cubic Ti₄N₃ (Pm-3m, no. 221) was studied in r2SCAN, where its cell volume per atom equals 10.7 Å³ per atom.
When PdAs2 (Pa-3) is measured, the volume is 17.87 Å³/atom (diffraction). Within r2SCAN, orthorhombic PdAs₂ (Pnnm, no. 58) is found to have a cell volume per atom of 18.8 Å³ per atom.
BiCuOS (P4/nmm) was studied in HSE06, where its cell volume per atom equals 16.0 Å³ per atom.
Within r²SCAN+D4, hexagonal NbSeCl (P6₃mc, no. 186) is found to have a cell volume per atom of 21.2 Å³ per atom.
Within r2SCAN, tetragonal KIn₂Sn₂ (I4/mmm, no. 139) is found to have a cell volume per atom of 31.8 Å³ per atom.
Within r²SCAN+rVV10, orthorhombic AgPb₂SbTe₄ (Cmmm, no. 65) is found to have a cell volume per atom of 31.1 Å³ per atom.
Within r²SCAN+rVV10, trigonal KNa₂Nb₃O₉ (P3c1, no. 158) is found to have a cell volume per atom of 12.3 Å³ per atom.
Measurements on K2PtBr6 (Fm-3m) find a volume of 30.80 Å³/atom (diffraction). Within r²SCAN+rVV10, tetragonal K₂PtBr₆ (I4/m, no. 87) is found to have a cell volume per atom of 29.5 Å³ per atom.
Within r2SCAN, orthorhombic ThRuP (Pnma, no. 62) is found to have a cell volume per atom of 19.1 Å³ per atom.
rhombohedral LiReCo₃P₁₂ (R-3, no. 148) was studied in r2SCAN, where its cell volume per atom equals 14.2 Å³ per atom.
monoclinic Hg₃(SO₄)S₂ (Cm, no. 8) was studied in rev-vdW-DF2, where its cell volume per atom equals 21.8 Å³ per atom.
Na2PbS2 (P-3m1) was studied in r2SCAN, where its cell volume per atom equals 24.4 Å³ per atom.
Within r2SCAN, hexagonal NaC₈ (P6/mmm, no. 191) is found to have a cell volume per atom of 10.7 Å³ per atom.
Pt2Bi3 (P63/mmc) was studied in r²SCAN+rVV10, where its cell volume per atom equals 24.6 Å³ per atom.
orthorhombic Ba₂GaSn (Amm2, no. 38) was studied in r2SCAN, where its cell volume per atom equals 38.0 Å³ per atom.
cubic LiScAl₂ (F-43m, no. 216) was studied in r2SCAN, where its cell volume per atom equals 16.9 Å³ per atom.